DFT results

Q: What does MS0 give for the Ni_V defect in MgVO3 (Cmcm, no. 63) (doped with 25% nickel)?
A: The total magnetic moment per cell is 5 μB and the largest local magnetic moment (spin contribution) is 1.872 μB.

Task: estimate the r²SCAN result for the Ga_V defect (next to 6 Se) in Hf3V2Se9Te (P3m1, no. 156) (1 in every 6 substituted).
Answer: D(E) averaged from about 0.4 eV below to about 0.4 eV above E_F 0.256 states/eV per atom, degree of spin polarisation around E_F 65.49 %, total magnetic moment per cell 4.492 μB and largest local magnetic moment (spin contribution) 1.513 μB

Task: estimate the r2SCAN+rVV10 result for pyrite-type FeTe2.
Answer: V/N 20 Å^3/atom
Experimentally, FeTe2 (Pnnm) has a volume of 21.44 Å³/atom (diffraction).

Task: estimate the evGW0@r2SCAN result for YCuW2O8 (P-1, no. 2).
Answer: threshold energy for strong absorption (10 per micrometer) 3.100 eV, R(589 nm) 16.29 %, real refractive index (589 nm) 2.353, Im(ñ) at 589 nm 0.000, real refractive index (193 nm) 2.790 and Im(ñ) at 193 nm 1.115

Task: estimate the PBEsol result for the neutral Va_Hf defect (3-fold site) in Hf3AlC2 MAX phase (P63/mmc, no. 194) (36-site supercell, all Δμ = 0 relative to the elemental phases).
Answer: formation energy E_f 5.9 eV

Q: What does PBEsol give for the Cu_Ca defect in titanite-type CaGe2O5 (C2/c, no. 15) (1 in every 4 substituted)?
A: The total magnetic moment per cell is 1 μB and the largest local magnetic moment (spin contribution) is 0.617 μB.

Task: estimate the HSE06 result for V3AlC2 (P63/mmc).
Answer: D(E) averaged from about 0.4 eV below to about 0.4 eV above E_F 0.348 states/eV per atom

Q: What does HSE06 give for the (010) surface of TiTaNbMo6 (Fmm2) (13.3 Å film) (remark: doubtful: it includes the strain energy of another functional's geometry)?
A: The surface energy per unit area is 3.2 J/m^2.

Q: What does r2SCAN+D3(BJ) give for Sc4GaC2Bi (P-6m2, no. 187)?
A: The D(E) averaged from about 0.2 eV below to about 0.2 eV above E_F is 0.277 states/eV per atom.

Q: What does HSE06 give for HfNb2VN4 (P3m1)?
A: The calculated band gap E_g is 0.0 eV.

Task: estimate the r²SCAN result for Ga4Ge2SeS (I-4, no. 82).
Answer: m_e* 0.07 m_0

Task: estimate the LDA result for the neutral Va_Ge defect (next to 3 Ge and 6 Sc) in Sc3Ge4 (Cmcm, no. 63) (supercell of 42 atoms).
Answer: D(E) averaged from about 0.4 eV below to about 0.4 eV above E_F 0.457 states/eV per atom

Q: What does r²SCAN give for rock-salt ScS (Fm-3m)?
A: The D(E) averaged from about 0.4 eV below to about 0.4 eV above E_F is 0.519 states/eV per atom.

Q: What does rVV10 give for In3GaSe3S (Pm) (remark: without LO-TO splitting)?
A: The highest phonon wavenumber at q = 0 (without LO–TO splitting) is 287 1/cm.

Task: estimate the HSE06 result for Y2ZrCo2 (100) (Immm, no. 71) (3.8-Å-thick slab).
Answer: calculated band gap E_g 0.0 eV

Task: estimate the PBEsol result for Ta5Ru (100) (C2/m, no. 12) (9.7-Å-thick slab).
Answer: D(E) averaged from about 0.2 eV below to about 0.2 eV above E_F 1.053 states/eV per atom

Task: estimate the HSEsol result for the Nb_Ti defect (3-fold site) in α-Ti3C2Si (1 in every 24 substituted).
Answer: D(E) averaged from about 0.4 eV below to about 0.4 eV above E_F 0.252 states/eV per atom

Task: estimate the PET-OMAD-S (machine-learned potential) result for LaCuRhGe2 (I-4m2, no. 119).
Answer: formation energy -0.7 eV atom⁻¹

Task: estimate the PBEsol result for Mg3La3PdIn2 (10-10) (P-62m, no. 189) (6.6-Å-thick slab).
Answer: surface energy per unit area 1.1 J/m^2

Q: What does PBEsol give for Sn2Ge6SeS3Te4 (Pm, no. 6) (remark: doubtful: the gap is so narrow that the bands may be inverted)?
A: The hole effective mass (harmonic mean over directions) is 0.146 m_0.

Q: What does r2SCAN-L give for ScSbTe (I4/mmm, no. 139)?
A: The calculated HOMO-LUMO gap is 0.000 eV.

Task: estimate the HSE06 result for a nanosheet of Ge2Si10H3 (Cl-terminated in place of the outermost H).
Answer: calculated band gap E_g 1.2 eV

Task: estimate the PBEsol result for the Se_Te defect (7-fold site) in CuAu2Te4 (C2/m, no. 12) (1 in every 16 substituted).
Answer: lattice parameter a 12.74 angstrom, b-axis lattice constant 4.214 angstrom, unit-cell parameter c 7.410 angstrom, mean dopant–neighbour distance over the 7 closest atoms 2.990 angstrom and relative change in volume per atom -0.654 %

Q: What does HISS give for a nanosheet of Sn3ZnO4 (Amm2, no. 38) (3-layer stack)?
A: The calculated smallest direct gap is 2.257 eV and the hole effective mass (harmonic mean over directions) is 1.303 m_0.

Q: What does PBEsol give for CoPt2Ni (11-20) (R-3m, no. 166) (4.0-Å-thick slab)?
A: The magnetization M is 1.0 μB per atom.

Task: estimate the HSE06 result for CoNiCu3 (Imm2, no. 44) (remark: doubtful: it includes the strain energy of another functional's geometry).
Answer: mixing energy relative to Co2Cu3 and Ni2Cu3 in the Immm structure -23.00 meV atom⁻¹

Q: What does HSE06 give for MgCd2ZnTe4 (Pm)?
A: The calculated maximum bandgap in the neighbourhood of the Fermi energy is 1.887 eV and the calculated HOMO-LUMO gap is 1.887 eV.

Task: estimate the r²SCAN result for V4W3Mn (110) (P4/mmm, no. 123) (10.6-Å-thick slab).
Answer: D(E) averaged from about 0.2 eV below to about 0.2 eV above E_F 0.790 states/eV per atom

Q: What does HSEsol give for Y2S2Se (010) (Immm, no. 71) (10.7-Å-thick slab)?
A: The ionization potential (IP) is 6.4 eV.

Task: estimate the MS-PBEl result for Co2VSiGe (Cmcm).
Answer: D(E) averaged from about 0.4 eV below to about 0.4 eV above E_F 0.678 states/eV per atom, degree of spin polarisation around E_F 20.88 % and largest local magnetic moment (spin contribution) 1.888 μB

Task: estimate the PBEsol result for Cd2Zn2Hg2S3Se3 (Cm, no. 8) (remark: doubtful: the gap is so narrow that the bands may be inverted).
Answer: m_e* 0.04 m_0

Q: What does vdW-DF-cx give for the (100) surface of MgLaRhSi2 (I-4m2) (6.2 Å film) (remark: doubtful: it includes the strain energy of another functional's geometry)?
A: The surface energy per unit area is 1.8 J/m^2.